First-principles data

C18H48Ge5 (R3); r2SCAN+rVV10; number of electrons in occupied 4s states per Ge atom 1.1; Ge 4s-band center vs. VBM (occupied states) -7.59 eV; number of electrons in occupied 4p states per Ge atom 2.3; number of electrons in occupied 2p states per C atom 3.5; C 2p-band center vs. VBM (occupied states) -4.00 eV; number of electrons in occupied 1s states per H atom 0.7
DyMgSn (I4/mmm); DFT (r2SCAN); incompressibility 62 GPa
TlPb$_{2}$PuBr$_{8}$ (#10); r2SCAN+U; opposite-spin valence band edge below the VBM 0.22 eV; width of the fully spin-polarized energy window above the CBM 1.11 eV
Rb$_{4}$Mn$_{3}$Cl$_{10}$ (#139); r2SCAN+U+rVV10; calculated direct-gap volume deformation potential a$_{V}$ 0.06 eV; d ln M/d ln V 0.09; incompressibility K 31.0 GPa
Tl$_{9}$CmTe$_{6}$ (#87); r2SCAN+rVV10; formation energy -0.56 eV/atom
NiCuSi (#194); DFT (r2SCAN); unscreened free-electron (Drude) plasma energy 6.75 eV; minimum unscreened plasma energy over polarizations 5.95 eV; energy of the lowest-lying plasmon 19.02 eV; solar-weighted absorptance of an optically thick sample 39 %; T$_{vis}$ of a 10 nm film 26 %; width of the hyperbolic region 0.00 eV
Ba$_{3}$Cu$_{4}$As$_{4}$ (#12); DFT (r2SCAN); plasma energy ħω_p 1.88 eV; v$_{F}$,rms 4.58 ×10⁵ m/s; ρλ 67.8 ×10⁻¹⁶ Ω m²; lowest Drude plasma frequency 0.67 eV; maximum plasma frequency 2.88 eV; resistivity scaling figure of merit ρλ for the best axis 31.6 ×10⁻¹⁶ Ω m²
HfNiGa$_{2}$ (#63); DFT (r2SCAN); mean atomic volume 15.0 Å³ per atom [observed: HfNiGa2 (I4mm): volume 15.16 Å³/atom (diffraction)]
Y$_{3}$In$_{11}$ (#71); DFT (r2SCAN); formation energy -0.29 eV/atom
Y$_{2}$CuGeBi (#194); DFT (r2SCAN); mean atomic volume 23.8 Å³ per atom
Cs$_{2}$ReO$_{2}$Cl$_{4}$ (#139); r2SCAN+rVV10; formation energy -1.76 eV/atom
ZrNi$_{6}$Al$_{6}$ (#71); DFT (r2SCAN); net spin moment 0.05 μ_B/atom
L21 Au$_{2}$MnIn; DFT (r2SCAN); DOS at the Fermi level 0.36 per eV per atom
KLaPo$_{2}$ (#166); r2SCAN+rVV10; m$_{e}$* 0.57 mₑ
AcMgSnH (#129); DFT (r2SCAN); calculated bandgap 0.00 eV
C$_{26}$H$_{36}$Cd$_{2}$N$_{2}$S$_{6}$ (#2); r2SCAN + spin-orbit coupling; bandgap (r2SCAN, SOC included) 2.90 eV
MoCoPt$_{6}$ (#12); DFT (r2SCAN); magnetic polarization J 0.23 T; spin polarisation at the Fermi level 4 %
SrIrGa (P4/nmm); DFT (r2SCAN); rigidity modulus 33.7 GPa; E 81.0 GPa; lateral contraction ratio ν 0.20; volumetric mass density 8.12 g cm⁻³; incompressibility K 37.6 GPa; A^U 1.5
LaY$_{5}$Al$_{6}$ (#71); DFT (r2SCAN); number of electrons in occupied 3p states per Al atom 2.1; occupied Al 3p band center relative to the Fermi level -2.14 eV
Ni$_{3}$Cu$_{2}$Al$_{3}$ (#2); DFT (r2SCAN); plasma energy ħω_p 4.26 eV; v$_{F}$,rms 4.53 ×10⁵ m/s; ρλ 13.0 ×10⁻¹⁶ Ω m²; lowest Drude plasma frequency 3.85 eV; maximum plasma frequency 4.60 eV; resistivity scaling figure of merit ρλ for the best axis 11.6 ×10⁻¹⁶ Ω m²
Eu3YV4O16 (C222); DFT (r2SCAN); mean atomic volume 13.8 Å³ per atom
LiB$_{13}$C$_{2}$ (#74); hybrid DFT (HSE06); calculated bandgap 3.39 eV
Ta$_{2}$Cr$_{4}$Al$_{3}$C$_{3}$ (#15); DFT (r2SCAN); Ta 5d partial density of states at the Fermi level per eV per Ta atom 0.29; Cr 3d partial density of states at the Fermi level per eV per Cr atom 0.57; Al 3p partial density of states at the Fermi level per eV per Al atom 0.059; C 2p partial density of states at the Fermi level per eV per C atom 0.034
FePd$_{4}$Cu$_{4}$ (#139); DFT (r2SCAN); electric field gradient (EFG) V$_{zz}$ at iron nuclei 2.50 ×10²¹ V/m²; quadrupole asymmetry parameter for iron 0.00; electric field gradient (EFG) V$_{zz}$ at palladium nuclei 4.70 ×10²¹ V/m²; quadrupole asymmetry parameter for palladium 0.18; magnitude of e²qQ/h at the Pd site 75.0 MHz; highest-frequency Pd NQR line 22.4 MHz